Calculations on tetragonal TaRh [P4/mmm] (at the lattice parameters of VRh) with DFT-PBEsol yield a calculated band gap of 0.00 eV. Measurements on unstrained TaRh (phase not stated) find a band gap of 0 eV (a metal, no gap).
With DFT-PBEsol, we obtain for cubic Cr3Si [Pm-3n] (-1% equibiaxial strain in (111)) a volume of 11.0 Å³ per atom. Experimentally, unstrained Cr3Si (Pm-3n) has a volume of 11.81 Å³/atom (diffraction).
Calculations on Ti2FeIr2PdAl2 [P-4m2] (+2% biaxial strain in the (001) plane, other dimensions held) with SevenNet-l3i5 (machine-learned potential) (remark: without LO-TO splitting) yield a highest zone-center phonon of 301 cm⁻¹.
With PET-OMat-S (machine-learned potential), we obtain for Sn3Ge2SiN8 [R3m] (at 3 GPa) a mean lattice thermal conductivity at 300 K of 16.03 W/(m K), a lattice thermal conductivity across the c axis at 300 K of 12.75 W/(m K), a lattice thermal conductivity along the c axis at 300 K of 22.58 W/(m K) and a mean lattice thermal conductivity at 300 K with a single isotope of each element of 16.89 W/(m K).